As measured, unstrained SiO2 (P42/mnm) has an optical gap of 8.75 eV (single crystal, 290 K, optical absorption threshold). HSE gives monoclinic SiO₂ (P2₁) (shear strain of +4.5% between the [100] and [010] directions) a theoretical smallest valence-to-conduction band gap at the same k-point of 7.408 eV, a directionally averaged hole effective mass (harmonic mean) of 2.087 m0, an E_strained − E_unstrained of 2.516 meV per atom and a shear component of the stress tensor of 1.158 GPa.